DFT results

NbO4Y (P-4m2, no. 115)
functional: r²SCAN+D3(BJ)-ATM
remark: without LO-TO splitting
highest optical phonon frequency at Γ: 664 cm⁻¹
lab value: NbO4Y (M fergusonite (monoclinic), C2/c): highest zone-centre phonon 815 cm⁻¹ (powder, Raman-active modes only, Raman spectroscopy)

TiSn2S3Se3 (P3m1)
functional: SevenNet-l3i5+D3(BJ) (machine-learned potential)
remark: without LO-TO splitting
highest optical phonon frequency at Γ: 317 cm⁻¹

In2TeS (Fmmm)
functional: PBEsol
remark: without LO-TO splitting
highest optical phonon frequency at Γ: 299 cm⁻¹

GeMo2Si7W2 (Pm, no. 6)
functional: MACE-MPA-0 (machine-learned potential)
remark: without LO-TO splitting
highest optical phonon frequency at Γ: 391 cm⁻¹

Li2GeO3 (Cmc21), +1% biaxial strain in the (010) plane
functional: PBE
remark: without LO-TO splitting
highest optical phonon frequency at Γ: 759 cm⁻¹

B20 CoSi (P213), -0.5% biaxial strain in the (001) plane
functional: GFN1-xTB (tight binding)
remark: without LO-TO splitting
highest optical phonon frequency at Γ: 420 cm⁻¹
lab value: unstrained CoSi (B20 cubic, P213): highest zone-centre phonon 423.4 cm⁻¹ (single crystal, 40 K, inelastic neutron scattering)

MgScSe2I (I-4m2), at 4.5 GPa
functional: LDA
remark: without LO-TO splitting
highest optical phonon frequency at Γ: 349 cm⁻¹

GeN4Si2 (Imma, no. 74), +2.25% shear deformation between [010] and [001]
functional: PBEsol
remark: without LO-TO splitting
highest optical phonon frequency at Γ: 904 cm⁻¹

In4S3Se3 (R32), -1.2% biaxial strain in the (10-10) plane
functional: PET-MAD-S 1.6 (machine-learned potential)
remark: without LO-TO splitting
highest optical phonon frequency at Γ: 299 cm⁻¹

IrO2, 2D form, ε_biax = +0.5% in plane
functional: r2SCAN
remark: without LO-TO splitting
highest optical phonon frequency at Γ: 555 cm⁻¹

Ge3O9TiZr2 (Amm2, no. 38)
functional: SevenNet-0 (machine-learned potential)
remark: without LO-TO splitting
highest optical phonon frequency at Γ: 780 cm⁻¹

beta-AlCo
functional: SevenNet-0 (machine-learned potential)
remark: without LO-TO splitting
highest optical phonon frequency at Γ: 247 cm⁻¹

AlTaW (P-6m2, no. 187)
functional: r2SCAN
remark: without LO-TO splitting
highest optical phonon frequency at Γ: 250 cm⁻¹

Sc2Se2Te (R-3m, no. 166)
functional: LDA
remark: without LO-TO splitting
highest optical phonon frequency at Γ: 276 cm⁻¹

Ag3LaSi2 (P6/mmm, no. 191)
functional: PBE
remark: without LO-TO splitting
highest optical phonon frequency at Γ: 263 cm⁻¹

2H-Se2W, +1% (0001) biaxial strain
functional: GFN1-xTB (tight binding)
remark: without LO-TO splitting
highest optical phonon frequency at Γ: 307 cm⁻¹
lab value: unstrained Se2W (P63/mmc): highest zone-centre phonon 310 cm⁻¹ (resonant Raman scattering)

ScPtSb (F-43m), on the lattice of ScNiSb
functional: PBE
remark: without LO-TO splitting
highest optical phonon frequency at Γ: 276 cm⁻¹

LiZnF3 (Pm-3m)
functional: PBE
remark: without LO-TO splitting
highest optical phonon frequency at Γ: 643 cm⁻¹

beta-BeO, -1% (001) biaxial strain
functional: r2SCAN
remark: without LO-TO splitting
highest optical phonon frequency at Γ: 1002 cm⁻¹
lab value: unstrained BeO (bromellite, P63mc): highest zone-centre phonon 1097 cm⁻¹ (Raman)

AsB2N (P-4m2, no. 115)
functional: PBEsol
remark: without LO-TO splitting
highest optical phonon frequency at Γ: 835 cm⁻¹

perovskite F3KZn (Pm-3m, no. 221), +2% axial strain in the [001] direction
functional: PBEsol
remark: without LO-TO splitting
highest optical phonon frequency at Γ: 433 cm⁻¹
lab value: unstrained F3KZn (Pm-3m): highest zone-centre phonon 408.1 cm⁻¹ (single crystal, infrared reflectivity at room temperature)

Ti4MoCAs4 (P3m1)
functional: PET-OMat-S (machine-learned potential)
remark: without LO-TO splitting
highest optical phonon frequency at Γ: 526 cm⁻¹

CoFeS2 (R-3m, no. 166)
functional: PET-OMat-S (machine-learned potential)
remark: without LO-TO splitting
highest optical phonon frequency at Γ: 262 cm⁻¹

SrFe2ZrO6 (P4/mmm)
functional: SevenNet-0 (machine-learned potential)
remark: without LO-TO splitting
highest optical phonon frequency at Γ: 728 cm⁻¹

CFeMn2Sn (P4/mmm, no. 123)
functional: SevenNet-0 (machine-learned potential)
remark: without LO-TO splitting
highest optical phonon frequency at Γ: 476 cm⁻¹

Be (P63/mmc, no. 194), at 4 GPa
functional: PET-OMAD-S (machine-learned potential)
remark: without LO-TO splitting
highest optical phonon frequency at Γ: 735 cm⁻¹

GaMnOsPt (F-43m, no. 216)
functional: PET-OMat-S (machine-learned potential)
remark: not the ground state; without LO-TO splitting
highest optical phonon frequency at Γ: 225 cm⁻¹

ordered Sn0.25Si0.75 (P-4m2, no. 115)
functional: PET-OMAD-S (machine-learned potential)
remark: without LO-TO splitting
highest optical phonon frequency at Γ: 453 cm⁻¹

InAlSb2 (P3m1)
functional: PBEsol
remark: without LO-TO splitting
highest optical phonon frequency at Γ: 305 cm⁻¹

zinc blende HgTe, at 3 GPa
functional: PBE
remark: without LO-TO splitting
highest optical phonon frequency at Γ: 116 cm⁻¹
lab value: HgTe (zinc blende, F-43m): highest zone-centre phonon 116 cm⁻¹ (film, 1.5 K, resonant Raman scattering)

NbO4Sc (P-4m2, no. 115)
functional: MACE-MPA-0 (machine-learned potential)
remark: without LO-TO splitting
highest optical phonon frequency at Γ: 613 cm⁻¹

CN2Nb2Zr (P3m1, no. 156)
functional: PET-OMAD-S (machine-learned potential)
remark: without LO-TO splitting
highest optical phonon frequency at Γ: 621 cm⁻¹